First-principles data

formula, space group, lab value, functional, remark, result
MoPt5, #65, -, SevenNet-0 (machine-learned potential), -, shear modulus (Hill average) 50.96 GPa; Young's modulus (Hill average) 142.8 GPa; Poisson's ratio (Hill average) 0.401; longitudinal speed of sound in a polycrystal 4.041 km/s; transverse speed of sound in a polycrystal 1.642 km/s; elastic Debye temperature 221.1 K
SrMgO2, #123, -, MACE-MPA-0 (machine-learned potential), -, shear modulus (Hill average) 70.18 GPa; Young's modulus (Hill average) 171.2 GPa; elastic constant C11 188.8 GPa; elastic constant C12 54.52 GPa; elastic constant C13 55.48 GPa; elastic constant C33 209.6 GPa
Ti2PdB2, #65, -, SevenNet-0 (machine-learned potential), doubtful: it relaxed to a cell whose proportions differ from the given one's by over 8%, shear modulus (Hill average) 71.95 GPa; Young's modulus (Hill average) 188.5 GPa; Poisson's ratio (Hill average) 0.310; longitudinal speed of sound in a polycrystal 6.304 km/s; transverse speed of sound in a polycrystal 3.307 km/s; elastic Debye temperature 490.8 K
Ga2O3, #148, "Ga2O3 (C2/m): Young's modulus = 209.3 GPa (single crystal, resonant ultrasound spectroscopy); Ga2O3 (β, C2/m): shear modulus = 88 GPa (298 K, Voigt average of measured single-crystal stiffnesses)", PBEsol, -, shear modulus (Hill average) 86.14 GPa; Young's modulus (Hill average) 222.0 GPa; elastic constant C11 367.6 GPa; elastic constant C12 149.7 GPa; elastic constant C13 84.98 GPa
CaHg3F8, Pm-3m, -, r²SCAN, -, shear modulus (Hill average) 24.69 GPa; Young's modulus (Hill average) 68.55 GPa; highest zone-centre vibration of the computed cell 380.9 cm⁻¹; energy of mixing from CaF2 and HgF2 in the Fm-3m structure 0.287 meV/atom; Poisson's ratio (Hill average) 0.388; longitudinal speed of sound in a polycrystal 4.173 km/s
CsGaAsH, #156, -, PET-OMat-S (machine-learned potential), -, shear modulus (Hill average) 17.08 GPa; Young's modulus (Hill average) 42.71 GPa; elastic constant C11 62.34 GPa; elastic constant C12 14.74 GPa; elastic constant C13 17.21 GPa; elastic constant C33 38.95 GPa
LaYP2, #123, -, PET-OMAD-S (machine-learned potential), -, shear modulus (Hill average) 36.57 GPa; Young's modulus (Hill average) 94.01 GPa; highest zone-centre vibration of the computed cell 244.2 cm⁻¹; energy of mixing from LaP and YP in the Fm-3m structure 48.55 meV/atom; Poisson's ratio (Hill average) 0.285; longitudinal speed of sound in a polycrystal 4.987 km/s
Ta2Mo3C2N3, #187, -, MACE-MPA-0 (machine-learned potential), -, shear modulus (Hill average) 130.1 GPa; Young's modulus (Hill average) 350.4 GPa; elastic constant C11 566.4 GPa; elastic constant C12 273.7 GPa; elastic constant C13 264.7 GPa; elastic constant C33 712.0 GPa
Pd2AgAl, #123, -, PET-OMat-S (machine-learned potential), -, shear modulus (Hill average) 47.70 GPa; Young's modulus (Hill average) 127.2 GPa; elastic constant C11 186.8 GPa; elastic constant C12 87.30 GPa; elastic constant C13 106.2 GPa; elastic constant C33 169.5 GPa
Ga6P3AsSb2, #156, -, PBEsol, -, shear modulus (Hill average) 40.40 GPa; Young's modulus (Hill average) 100.9 GPa; elastic constant C11 126.7 GPa; elastic constant C12 39.75 GPa; elastic constant C13 32.61 GPa; elastic constant C33 140.7 GPa
HgHfF6, #225, -, PET-MAD-S 1.6 (machine-learned potential), -, shear modulus (Hill average) 12.91 GPa; Young's modulus (Hill average) 36.55 GPa; elastic constant C11 135.0 GPa; elastic constant C12 40.32 GPa; elastic constant C44 3.14 GPa; Poisson's ratio (Hill average) 0.415
Cd2HgZnTe4, P3m1, -, PBEsol, -, shear modulus (Hill average) 15.48 GPa; Young's modulus (Hill average) 41.46 GPa; elastic constant C11 63.65 GPa; elastic constant C12 33.84 GPa; elastic constant C13 28.66 GPa
Sb2GaN2As, P3m1, -, PBEsol, -, shear modulus (Hill average) 26.45 GPa; Young's modulus (Hill average) 71.48 GPa; elastic constant C11 130.8 GPa; elastic constant C12 106.3 GPa; elastic constant C13 34.78 GPa
HgAt2, P42/nmc, -, LDA, -, shear modulus (Hill average) 6.64 GPa; Young's modulus (Hill average) 17.82 GPa; elastic constant C11 34.38 GPa; elastic constant C12 9.54 GPa; elastic constant C13 15.78 GPa
TiMo2Al2, P4/mbm, -, MACE-MPA-0 (machine-learned potential), -, shear modulus (Hill average) 83.79 GPa; Young's modulus (Hill average) 222.4 GPa; elastic constant C11 278.2 GPa; elastic constant C12 185.3 GPa; elastic constant C13 167.4 GPa; elastic constant C33 333.9 GPa
In4S5Te, #12, -, PBEsol, -, shear modulus (Hill average) 23.50 GPa; Young's modulus (Hill average) 60.68 GPa; Poisson's ratio (Hill average) 0.291; longitudinal speed of sound in a polycrystal 3.940 km/s; transverse speed of sound in a polycrystal 2.140 km/s; elastic Debye temperature 245.8 K
VTaC, #160, -, SevenNet-l3i5 (machine-learned potential), doubtful: the cell is unstable against strain in DFT, shear modulus (Hill average) 61.56 GPa; Young's modulus (Hill average) 168.7 GPa; elastic constant C11 335.4 GPa; elastic constant C12 187.2 GPa; elastic constant C13 160.5 GPa; elastic constant C33 279.7 GPa
GaAl2As2Bi, #8, -, PBEsol, -, shear modulus (Hill average) 32.80 GPa; Young's modulus (Hill average) 82.99 GPa; Poisson's ratio (Hill average) 0.265; longitudinal speed of sound in a polycrystal 4.425 km/s; transverse speed of sound in a polycrystal 2.501 km/s; elastic Debye temperature 281.5 K
Cu2BiAlOSe3, #1, -, SevenNet-0 (machine-learned potential), -, shear modulus (Hill average) 16.55 GPa; Young's modulus (Hill average) 44.76 GPa; Poisson's ratio (Hill average) 0.352; longitudinal speed of sound in a polycrystal 3.424 km/s; transverse speed of sound in a polycrystal 1.635 km/s; elastic Debye temperature 199.5 K
Na2LaBiTeS3, Pm, -, PET-OMat-S (machine-learned potential), -, shear modulus (Hill average) 18.98 GPa; Young's modulus (Hill average) 47.94 GPa; highest zone-centre vibration of the computed cell 238.9 cm⁻¹; energy of mixing from Na2LaBiTe4 and Na2LaBiS4 in the P2/m structure 8.874 meV/atom; Poisson's ratio (Hill average) 0.263; longitudinal speed of sound in a polycrystal 3.552 km/s
LaAlSe2, #4, -, PET-MAD-S 1.6 (machine-learned potential), -, shear modulus (Hill average) 33.53 GPa; Young's modulus (Hill average) 83.74 GPa; Poisson's ratio (Hill average) 0.249; longitudinal speed of sound in a polycrystal 4.353 km/s; transverse speed of sound in a polycrystal 2.517 km/s; elastic Debye temperature 283.0 K
In7P5As2, #160, -, PBEsol, -, shear modulus (Hill average) 30.26 GPa; Young's modulus (Hill average) 78.26 GPa; elastic constant C11 110.0 GPa; elastic constant C12 43.23 GPa; elastic constant C13 35.95 GPa; elastic constant C33 117.3 GPa
Sc6Ir3NiPd2, #65, -, PET-OMat-S (machine-learned potential), -, shear modulus (Hill average) 52.29 GPa; Young's modulus (Hill average) 138.0 GPa; highest zone-centre vibration of the computed cell 300.3 cm⁻¹; energy of mixing from Sc2IrPd and Sc2IrNi in the P4/mmm structure 7.516 meV/atom; Poisson's ratio (Hill average) 0.320; longitudinal speed of sound in a polycrystal 4.681 km/s
Ir2CoNiGe8, #139, -, PET-OMat-S (machine-learned potential), -, shear modulus (Hill average) 28.41 GPa; Young's modulus (Hill average) 79.39 GPa; highest zone-centre vibration of the computed cell 244.5 cm⁻¹; energy of mixing from IrCoGe4 and IrNiGe4 in the P4/mmm structure -2.195 meV/atom; Poisson's ratio (Hill average) 0.397; longitudinal speed of sound in a polycrystal 4.294 km/s
MgHfGa6, #123, -, MACE-MPA-0 (machine-learned potential), -, shear modulus (Hill average) 24.12 GPa; Young's modulus (Hill average) 65.45 GPa; elastic constant C11 110.5 GPa; elastic constant C12 54.19 GPa; elastic constant C13 61.66 GPa; elastic constant C33 108.0 GPa
LaCuAl, #44, -, PET-OMat-S (machine-learned potential), -, shear modulus (Hill average) 17.26 GPa; Young's modulus (Hill average) 45.97 GPa; highest zone-centre vibration of the computed cell 260.2 cm⁻¹; Poisson's ratio (Hill average) 0.332; longitudinal speed of sound in a polycrystal 3.433 km/s; transverse speed of sound in a polycrystal 1.723 km/s
MgRh2Al, P4/mmm, -, PET-OMAD-S (machine-learned potential), -, shear modulus (Hill average) 91.45 GPa; Young's modulus (Hill average) 230.8 GPa; elastic constant C11 287.4 GPa; elastic constant C12 90.69 GPa; elastic constant C13 105.8 GPa; elastic constant C33 273.8 GPa
La2Rh3Ge, #166, -, MACE-MPA-0 (machine-learned potential), -, shear modulus (Hill average) 37.09 GPa; Young's modulus (Hill average) 101.3 GPa; elastic constant C11 186.5 GPa; elastic constant C12 78.87 GPa; elastic constant C13 96.73 GPa; elastic constant C33 228.2 GPa
Sn4STe3, #166, -, PBEsol, -, shear modulus (Hill average) 30.06 GPa; Young's modulus (Hill average) 75.17 GPa; elastic constant C11 89.53 GPa; elastic constant C12 25.40 GPa; elastic constant C13 38.30 GPa; elastic constant C33 68.90 GPa
Mg3ZnSe4, #123, -, PBEsol, -, shear modulus (Hill average) 44.39 GPa; Young's modulus (Hill average) 109.5 GPa; elastic constant C11 128.1 GPa; elastic constant C12 39.33 GPa; elastic constant C13 38.28 GPa
CsAgHgSe2, #119, -, PET-OMat-S+D3(BJ) (machine-learned potential), -, shear modulus (Hill average) 8.30 GPa; Young's modulus (Hill average) 22.57 GPa; elastic constant C11 52.80 GPa; elastic constant C12 15.27 GPa; elastic constant C13 18.86 GPa; elastic constant C33 34.12 GPa
MgZn4Se2Te3, #160, -, PBEsol, -, shear modulus (Hill average) 21.80 GPa; Young's modulus (Hill average) 57.31 GPa; elastic constant C11 87.50 GPa; elastic constant C12 36.66 GPa; elastic constant C13 30.97 GPa